Calculated properties

compound & space group & case & functional & remark & result & expt. \\
\hline
Ga$_{7}$AlTe$_{2}$Se$_{6}$ & P3m1 & uniaxial strain ε = +2% along [1$\bar{1}$00] & rev-vdW-DF2 & - & strain energy 2.209 meV per atom; uniaxial stress (tension positive) 1.500 GPa & - \\
Sn$_{6}$AlGa$_{2}$N$_{3}$ & C2/m & - & DFT-PBEsol & - & atomic volume 19 Å³ per atom & - \\
ZrPt$_{6}$Ag & Cmmm & ordered, space group Cmmm & SevenNet-l3i5 (machine-learned potential) & - & E$_{f}$ -0.5 eV per atom & - \\
HfRe$_{2}$S$_{3}$Se$_{2}$Te & Cm & -0.8% isotropic strain within the (001) plane & r2SCAN+rVV10 & - & d$_{max}$ from Re to its first coordination shell 2.676 Å; out-of-plane strain normal to (001) 0.561 % & - \\
zinc metasilicate & R32 & - & DFT-r2SCAN & - & atomic volume 9 Å³ per atom & ZnSiO3 (C2/c): volume = 11.05 Å³/atom (diffraction) \\
silver selenide & Cmcm & - & DFT-r2SCAN & - & calculated band gap 0.9 eV & Ag2Se (β): band gap = 0.07 eV \\
Nd$_{2}$MnO$_{4}$ & I4/mmm & using the Nd$_{2}$CuO$_{4}$ cell parameters & DFT-PBEsol & doubtful & largest local spin magnetic moment μ$_{spin}$ 2.792 μB & - \\
lead iron tantalate & P4/mmm & -1.2% isotropic strain within the (110) plane & SevenNet-0 (machine-learned potential) & not the ground state & strain energy 2.920 meV per atom; avg. in-plane stress (+ = tension) -2.988 GPa & - \\
Mn$_{8}$Ge & I4/mmm & +1.6% isotropic strain within the (001) plane & DFT-r2SCAN & - & density of electronic states g(E) within roughly 0.2 eV on either side of the Fermi level 1.062 states/eV per atom; strain energy 3.706 meV per atom; avg. in-plane stress (+ = tension) 3.673 GPa & - \\
MgZnIn$_{2}$ & R$\bar{3}$m & - & v2-sregTM & doubtful & mean carrier speed at the Fermi energy 11.35 10⁵ m/s & - \\
LiCdCl3 & Cmc21 & on the lattice of LiZnCl3 & vdW-DF-C09 & - & effective mass of electrons 0.47 m_0 & - \\
HfWN$_{2}$ & P$\bar{6}$ & - & DFT (LDA) & - & density of electronic states g(E) within roughly 0.4 eV on either side of the Fermi level 0.157 states/eV per atom & - \\
cesium manganese bromide & P6$_{3}$/mmc & +2% isotropic strain within the (0001) plane & HISS & not the ground state & hole eff. mass (directional harmonic avg.) 1.035 m_0; largest local spin magnetic moment μ$_{spin}$ 4.658 μB & unstrained CsMnBr3 (P63/mmc): ordered moment = 3.3 μB (for Mn, neutron diffraction) \\
Zr$_{4}$Pd$_{5}$In & P4/mmm & uniaxial strain ε = +2% along [110] & HISS & - & calculated band gap 0.0 eV & - \\
FeCo$_{4}$Cu$_{3}$ & Pmmm & - & r2SCAN-L & - & density of electronic states g(E) within roughly 0.2 eV on either side of the Fermi level 0.725 states/eV per atom; spin polarization near the Fermi level -56.26 %; largest local spin magnetic moment μ$_{spin}$ 2.715 μB & - \\
Ge2Si11C & Imm2 & at 12 GPa & MS2 & - & density of electronic states g(E) within roughly 0.4 eV on either side of the Fermi level 0.042 states/eV per atom & - \\